{"compound": "cementite (Fe3C)", "space_group": "Pnma", "method": "BLYP", "E_form [eV atom⁻¹]": 0.14, "experimental value": "formation enthalpy 5 kcal/mol, or 0.0542 eV/atom (298 K)"}
{"compound": "θ-Al13Fe4", "space_group": "C2/m", "method": "r2SCAN+rVV10", "remark": "in its own antiferromagnetic order", "magnetic moment per atom [Bohr magnetons per atom]": 0.00}
{"compound": "ZnSc2S4", "space_group": "Fd-3m", "method": "r2SCAN+rVV10", "V/N [A^3/atom]": 20.4}
{"compound": "C2CoLu", "space_group": "Amm2", "method": "r2SCAN+D3", "magnetic moment per atom [Bohr magnetons per atom]": 0.00}
{"compound": "B1 BaSe", "method": "PET-OMAD, harmonic, on a structure that the potential relaxed and DFT didn't", "remark": "without LO-TO splitting", "top zone-centre optical mode [cm-1]": 106, "experimental value": "highest zone-centre phonon 100 cm⁻¹ (infrared reflection TO mode)"}
{"compound": "kagome-staircase Ni3O8V2", "method": "HSEsol", "E_form [eV atom⁻¹]": -2.06}
{"compound": "Ba2Cu3O4Cl2", "space_group": "I4/mmm", "method": "vdW-DF2", "lattice parameter a [angstrom]": 5.668, "c-axis lattice parameter [angstrom]": 14.435, "experimental value": "a = 5.517, c = 13.808 Å (diffraction)"}
{"compound": "face-centered cubic Pt", "method": "LAK", "bulk elastic modulus [GPa]": 208, "experimental value": "bulk modulus 280 GPa (polycrystal, annealed, commercial purity)"}
{"compound": "cubic Laves phase Mo2Zr", "method": "revPBE", "magnetic moment per atom [Bohr magnetons per atom]": 0.00}
{"compound": "orthorhombic FeLuO3", "method": "optB88-vdW", "V/N [A^3/atom]": 11.0, "experimental value": "volume 10.94 Å³/atom (diffraction)"}
{"compound": "hcp Zn", "space_group": "P63/mmc", "method": "r2SCAN0", "remark": "the same as without the splitting, since it has no polar mode", "frequency of the highest optical mode at Γ with LO–TO splitting [cm-1]": 131}
{"compound": "tetragonal AuBr3Cs perovskite", "space_group": "I4/mmm", "method": "r2SCAN0", "calculated electronic band gap [eV]": 2.15, "experimental value": "optical gap 1.6 eV (distorted perovskite, optical reflectivity)"}